LaCsSe2 (space group P-3m1), constrained to the CsYSe2 lattice | HSE06 | calculated minimum direct band gap: 3.034 eV
Be2LiNaSb2 (space group P-3m1) | evGW0@r2SCAN | calculated minimum direct band gap: 2.407 eV
half-Heusler PtHfGe (space group F-43m) | HSE06 | calculated minimum direct band gap: 2.015 eV | hole effective mass (harmonic mean over directions): 0.310 m_e | Hill shear modulus: 72.52 GPa | Hill Young's modulus EH: 189.8 GPa | second-order elastic constant C11: 234.8 GPa | second-order elastic constant C12: 131.0 GPa
B3As2Sb (space group Imm2), uniaxial strain ε = +1.5% along [010] | TM | calculated minimum direct band gap: 1.126 eV
CsMgCl3 (space group Pm-3m), on the lattice of CsCdCl3 | HSE06 | calculated minimum direct band gap: 5.085 eV [measured: unstrained CsMgCl3 (P63/mmc): band gap 8.5 eV]
AuMgRbSe2 (space group P2/c) | HSE06 | calculated minimum direct band gap: 3.035 eV
CdZnLi2Rb2Se4 (space group C222), constrained to the Rb2Li2MgZnSe4 lattice | PBEsol | calculated minimum direct band gap: 1.685 eV
AlZn2AgSe4 (space group I-42m) | HSE06 | calculated minimum direct band gap: 2.216 eV
Zn2SiO4 (zinc silicate) (space group I-42m), +1% [001] uniaxial strain, lateral dimensions fixed | HSE06 | calculated minimum direct band gap: 5.124 eV [measured: unstrained Zn2SiO4 (willemite, R-3): band gap 5.4 eV]
GaAuMg2Se4 (space group I-42m) | MN15 | calculated minimum direct band gap: 3.260 eV
AlGa3As3Sb (space group R3m) | r2SCANh | calculated minimum direct band gap: 0.788 eV
HgAg2GeTe4 (space group I-4), -1.5% biaxial strain parallel to (001) | HSE06 | calculated minimum direct band gap: 0.546 eV | strain energy per atom: 1.971 meV atom⁻¹ | mean in-plane normal stress in the tension-positive convention: -0.640 GPa
Mg3BN3 (magnesium boron nitride) (space group P4/mmm), uniaxial strain ε = -2.4% along [110] | M06 | calculated minimum direct band gap: 2.599 eV
Tl2La2SSe3 (space group P3m1), constrained to the Y2Tl2SSe3 lattice | ωB97X | calculated minimum direct band gap: 6.860 eV
Te2P2S (space group R-3m), constrained to the Te2As2S lattice | r2SCAN+D3(BJ) | calculated minimum direct band gap: 0.768 eV
Bi2O2S (bismuth oxysulfide) (space group P-3m1), -2% biaxial strain parallel to (0001) | SOGGA11 | calculated minimum direct band gap: 2.146 eV
AlGa3PAs3 (space group Amm2) | rSCAN | calculated minimum direct band gap: 1.345 eV
YCsS2 (space group R-3m) | PBE0-1/3 | calculated minimum direct band gap: 5.026 eV
AgPb2Br5 (space group C2/c), at 1.5 GPa | TASK | calculated minimum direct band gap: 3.021 eV
Mg2CdZn3Te6 (space group P3m1), +2.4% biaxial strain in the (0001) plane | HSE06 | calculated minimum direct band gap: 1.952 eV
PNO (space group Cc) | evGW0@r2SCAN | calculated minimum direct band gap: 8.615 eV
Sn2ZrO6 (space group P-31m) | evGW0@PBEsol | calculated minimum direct band gap: 5.046 eV
Tl2ZrF6 (space group P-3m1), at 5 GPa | PBEsol | calculated minimum direct band gap: 4.864 eV
Al2SSeTe (space group Cm), on the lattice of Ga2SSeTe | LDA | calculated minimum direct band gap: 1.181 eV
SnGa4Sb2S (space group I-42m), constrained to the Ga4SnSb2Se lattice | HSE06 | calculated minimum direct band gap: 0.455 eV
HgBaSe2 (space group Amm2), uniaxial strain ε = +2% along [100] | HSE06 | calculated minimum direct band gap: 1.957 eV [measured: unstrained HgBaSe2 (Pmc21): band gap 1.56 eV (optical diffuse reflectance spectroscopy)]
Mg2AgInSe4 (space group I-42m), at 3 GPa | r2SCAN0 | calculated minimum direct band gap: 3.283 eV
SiHF3 (trifluorosilane) (space group Cmc21), external pressure of 1.5 GPa | DD-r2SCANH | calculated minimum direct band gap: 13.94 eV
Zn2Cd4SeS3Te2 (space group C2), -3% biaxial strain parallel to (001) | AM05 | calculated minimum direct band gap: 0.611 eV
NaScTe2 (space group R3m), constrained to the ScAgTe2 lattice | B1WC | calculated minimum direct band gap: 2.393 eV
SnAlRe (space group I4mm) | r2SCANh | calculated minimum direct band gap: 1.549 eV
SrPbF6 (strontium hexafluoroplumbate) (space group R-3) | WC | calculated minimum direct band gap: 3.109 eV